Calculated properties

Mg2CdO3 [P-3m1]
functional: hybrid DFT (HSE06)
calculated minimum vertical gap between the valence and conduction bands: 3.83 eV

ZnGa4P4S [R3m]
functional: hybrid DFT (HSE06)
calculated minimum vertical gap between the valence and conduction bands: 2.35 eV
bandgap calculated with spin–orbit coupling (SOC): 2.25 eV
crystal density: 4.07 g/cm^3
E_hull (compound itself excluded from the hull): 16 meV/atom

Fe2WO5 [Cc]
functional: r2SCAN+U
calculated minimum vertical gap between the valence and conduction bands: 1.66 eV

MgAu2O4 [I41/a]
functional: B3LYP
calculated minimum vertical gap between the valence and conduction bands: 3.31 eV
bandgap calculated with spin–orbit coupling (SOC): 3.15 eV
crystal density: 9.18 g/cm^3
E_hull (compound itself excluded from the hull): 42 meV/atom

InGaO3 [R3c]
functional: hybrid DFT (HSE06)
calculated minimum vertical gap between the valence and conduction bands: 3.50 eV
lab value: InGaO3 (β-Ga2O3 type, C2/m): band gap 3.3 eV (approximate)

Li3NbO4 [I-43m]
functional: hybrid DFT (HSE06)
calculated minimum vertical gap between the valence and conduction bands: 5.51 eV

SrHg3B4O10 [P1]
functional: hybrid DFT (HSE06)
calculated minimum vertical gap between the valence and conduction bands: 3.82 eV
bandgap calculated with spin–orbit coupling (SOC): 3.76 eV

CaTiTaVCo2RuSb4 [R3m]
functional: hybrid DFT (HSE06)
calculated minimum vertical gap between the valence and conduction bands: 1.30 eV

TiGeO4 [P2/c]
functional: hybrid DFT (HSE06)
calculated minimum vertical gap between the valence and conduction bands: 4.32 eV
bandgap calculated with spin–orbit coupling (SOC): 4.01 eV
crystal density: 5.32 g/cm^3
E_hull (compound itself excluded from the hull): 43 meV/atom

KNa5V2O2S6 [P21/m]
functional: hybrid DFT (HSE06)
calculated minimum vertical gap between the valence and conduction bands: 2.91 eV
crystal density: 2.22 g/cm^3
E_hull (compound itself excluded from the hull): 12 meV/atom

Li2HfWN4 [Pc]
functional: hybrid DFT (HSE06)
calculated minimum vertical gap between the valence and conduction bands: 3.23 eV
bandgap calculated with spin–orbit coupling (SOC): 2.78 eV

KCu2ScB2S6 [P63/m]
functional: hybrid DFT (HSE06)
calculated minimum vertical gap between the valence and conduction bands: 2.66 eV
crystal density: 2.65 g/cm^3
E_hull (compound itself excluded from the hull): 34 meV/atom

BeB2O4 [R-3]
functional: DFT (r2SCAN)
calculated minimum vertical gap between the valence and conduction bands: 8.28 eV

CsRb4SnP3 [C2/m]
functional: hybrid DFT (HSE06)
calculated minimum vertical gap between the valence and conduction bands: 1.43 eV

MgAgSb [I-4c2]
functional: hybrid DFT (HSE06)
calculated minimum vertical gap between the valence and conduction bands: 0.78 eV

Hg3HfTe2Br6 [P-3m1]
functional: hybrid DFT (HSE06)
calculated minimum vertical gap between the valence and conduction bands: 3.53 eV

CaPrSiBr [R3m]
functional: hybrid DFT (HSE06)
remark: 4f levels left out
calculated minimum vertical gap between the valence and conduction bands: 0.97 eV

Sr3SnS4 [R-3m]
functional: hybrid DFT (HSE06)
calculated minimum vertical gap between the valence and conduction bands: 2.42 eV

CuAu-ordered GaAlAs2 [P-4m2]
functional: hybrid DFT (HSE06)
calculated minimum vertical gap between the valence and conduction bands: 1.88 eV
crystal density: 4.46 g/cm^3
E_hull (compound itself excluded from the hull): 4 meV/atom

MnGeO4 [Pmn21]
functional: hybrid DFT (HSE06)
calculated minimum vertical gap between the valence and conduction bands: 2.74 eV
bandgap calculated with spin–orbit coupling (SOC): 2.71 eV

MgGa(CN2)2(OH) [Cc]
functional: r2SCANh
calculated minimum vertical gap between the valence and conduction bands: 3.73 eV
bandgap calculated with spin–orbit coupling (SOC): 3.67 eV
E_hull (compound itself excluded from the hull): 147 meV/atom

CdTiO3 [Pmc21]
functional: r2SCANh
calculated minimum vertical gap between the valence and conduction bands: 3.70 eV
bandgap calculated with spin–orbit coupling (SOC): 3.70 eV
crystal density: 6.33 g/cm^3
E_hull (compound itself excluded from the hull): 27 meV/atom
lab value: CdTiO3 (orthorhombic, Pnma): density 6.5 g/cm³ (298 K); CdTiO3 (Pnma): band gap 2.8 eV (powder, diffuse reflectance)

SnGe2Te3 [Cm]
functional: hybrid DFT (HSE06)
calculated minimum vertical gap between the valence and conduction bands: 0.67 eV

Cs2DyAg3Te4 [Pnma]
functional: hybrid DFT (HSE06)
remark: 4f levels left out
calculated minimum vertical gap between the valence and conduction bands: 1.53 eV